Computed values

According to GGA-PBEsol, Co5PdAl6 (Cmmm) has a density of states within about 0.4 eV of the Fermi level of 0.517 states/eV per atom, a spin polarisation near the Fermi level of 17.30 % and a largest spin moment on one atom of 0.301 μB.

At the r2SCAN+D3(BJ) level, demicheleite-(Br) (bismuth thiobromide) (Pnma) (+3.6% biaxial strain in the (010) plane) shows a volume of 29.1 Å³/atom. Experimentally, unstrained BiSBr (Pnma) has a volume of 26.00 Å³/atom (diffraction).